compound, space group, case, method, remark, result, experiment
PtIr6, "Immm, No. 71", -, DFT-PBEsol, -, average DOS within approximately ±0.4 eV of the Fermi level 1.003 states/eV per atom, -
ScGaAl2SiO8, Cm, -, DFT-PBEsol, doubtful: it includes the strain energy of another functional's geometry, ΔE_f -2.7 eV atom⁻¹, -
cubic double perovskite barium magnesium tungstate, -, "magnesium-site antimony (SbMg), site fraction 1/4", DFT-PBE, -, computed largest energy gap near the Fermi level 1.251 eV; computed E_gap (HOMO-LUMO) 0.000 eV, -
W3Mo, R-3m, "(0001) surface, 4.6 Å film", DFT-PBEsol, doubtful, average DOS within approximately ±0.2 eV of the Fermi level 0.657 states/eV per atom, -
SnGeCSiO8, Imm2, -, DFT-PBE, -, effective mass of electrons 0.38 m_e, -
PdNiSi2, Pmn21, "(100) surface, 8.5 Å film", DFT (LDA), doubtful: it includes the strain energy of another functional's geometry, surface energy per unit area 2.0 J m⁻², -
CrCS(100), "Pmn2_1, No. 31", 5.8 Å thick, DFT-PBEsol, "doubtful: the cells may differ in a second way, such as a distortion that only some of them made, so their differences needn't come from the stated change", slab thickness d between the centres of the outermost atoms 5.045 Å, -
WSTe, "P-3m1, No. 164", "two-dimensional structure, 2 layers thick", PBE+D3(BJ), -, effective mass of electrons 0.58 m_e, -
Bi2SnSeS2, "Immm, No. 71", -, SCAN, -, average DOS within approximately ±0.4 eV of the Fermi level 0.446 states/eV per atom, -
WC-type niobium(III) nitride(11-20), -, 14.8 Å thick, DFT-PBE, -, work function Φ 4.1 eV, NbN (phase not stated): work function = 3.92 eV
3R-molybdenum(IV) sulfide, "R3m, No. 160", "two-dimensional structure, 3 layers thick", DFT (LDA), doubtful, ionization energy 5.4 eV, "MoS2 (2H monolayer, P63/mmc): ionisation energy = 6.02 eV (monolayer, UPS)"
Al8As7Bi, "Pmm2, No. 25", "aluminum-site gallium (GaAl) (site 4 of 6), site fraction 1/16", rSCAN, -, computed largest energy gap near the Fermi level 0.889 eV; computed E_gap (HOMO-LUMO) 0.889 eV, -